1. Hg6S5Se (space group P-4m2): Stillinger-Weber (force field) mean atomic volume 26 Å³ per atom
2. ZrGeSiO6 (space group P2): DFT (PBE) mean atomic volume 19 Å³ per atom
3. hafnium titanium nitride (Hf5Ti3N8) (space group C2/m): MACE-MPA-0 (machine-learned potential) mean atomic volume 11 Å³ per atom
4. La3AlO6 (space group P3m1): DFT (PBE) mean atomic volume 15 Å³ per atom
5. potassium palladium oxide (KPd2O3) (space group R-3m), -0.5% (0001) biaxial strain: PET-OMat-S (machine-learned potential) mean atomic volume 17 Å³ per atom; vs observed: unstrained KPd2O3 (R-3m): volume = 16.66 Å³/atom (293 K, diffraction)
6. HgCdSSe (space group R3m), external pressure of 4 GPa: PET-MAD-S 1.6 (machine-learned potential) mean atomic volume 26 Å³ per atom
7. barium lead tin oxide (Ba2PbSnO6) (space group P4/mmm): MACE-MPA-0 (machine-learned potential) mean atomic volume 16 Å³ per atom
8. gold indium chromium sulfide (AuInCr4S8) (space group F-43m): MACE-MPA-0 (machine-learned potential) mean atomic volume 19 Å³ per atom
9. roquesite (copper indium sulfide): PET-MAD-S 1.6 (machine-learned potential) mean atomic volume 21 Å³ per atom; vs observed: volume = 21.04 Å³/atom (diffraction)
10. tetragonal bismuth oxyiodide (space group P4/nmm): PBE+D3 mean atomic volume 25 Å³ per atom; vs observed: volume = 24.34 Å³/atom (295 K, diffraction)
11. ScInN2 (space group P3m1), -2% biaxial strain in the (0001) plane: DFT (PBE) mean atomic volume 15 Å³ per atom
12. TaNbP2 (space group Imm2), -1% biaxial strain in the (010) plane: PET-MAD-S 1.6 (machine-learned potential) mean atomic volume 16 Å³ per atom
13. Ge3Hf3N8 (space group P-6): PET-OMAD-S+D3(BJ) (machine-learned potential) mean atomic volume 14 Å³ per atom
14. monoclinic sodium carbonate: PET-OMat-S (machine-learned potential) mean atomic volume 12 Å³ per atom; vs observed: volume = 11.56 Å³/atom (295 K, diffraction)
15. Mn-Fe-Co-Ni compound MnFeCo3Ni3 (space group P-4m2): vdW-DF2 mean atomic volume 12 Å³ per atom
16. Na3PBr6 (space group Fm-3m), at 1 GPa: DFT (PBE) mean atomic volume 30 Å³ per atom